cubic calcium ferrate(IV) by HSE06 hybrid DFT → atomic volume 10.7 Å³/atom
Mo2SSe2Te [R3m], -1.2% biaxial strain in the (0001) plane by HSE06+D3(BJ) → computed direct gap E<sub>g</sub>,dir 1.203 eV
Ga5NPAs3 [Cm] by r2SCAN+D3(BJ)-ATM → formation energy -0.38 eV atom⁻¹
BeZn<sub>3</sub>S<sub>4</sub> [I-42m, no. 121] by AM05+U → reciprocal of the direction-averaged inverse hole effective mass 0.444 mₑ
HfNiAl5 [P4/mmm] by HISS → density of states within about 0.2 eV of the Fermi energy 0.213 states/eV per atom
MoAs2 [Fd-3m] by HSE06 hybrid DFT (remark: without LO-TO splitting) → highest optical phonon frequency at Γ 342 cm-1
iron monoaluminide [Pm-3m, no. 221] by MS-B86bl → atomic volume 11.7 Å³/atom; vs lab value: volume = 12.32 Å³/atom (diffraction)
MgAg<sub>2</sub>GeSSe<sub>3</sub> [Cm, no. 8] by M06-2X → computed band gap 3.91 eV
IrCoZnGa [F-43m] by HSE03 → density of states within about 0.2 eV of the Fermi energy 0.253 states/eV per atom, Fermi-surface average of v<sub>F</sub> 8.769 10⁵ m/s
ordered Ga<sub>0.625</sub>In<sub>0.375</sub>P [P3m1, no. 156] by r2SCAN+rVV10 → atomic volume 22.1 Å³/atom
CrNi5 [P-62m] by r2SCAN meta-GGA → lowest q = 0 optical phonon frequency ν<sub>opt</sub> (minus sign if imaginary) 137.0 cm-1
Ba<sub>3</sub>PtN [Pm-3m, no. 221] by PET-OMAD-S (machine-learned potential) → Hill shear modulus 15.65 GPa, Young's modulus (Voigt–Reuss–Hill average) 41.19 GPa, elastic modulus C<sub>11</sub> 71.93 GPa, elastic modulus C<sub>12</sub> 20.08 GPa, elastic modulus C<sub>44</sub> 11.02 GPa, VRH Poisson's ratio 0.316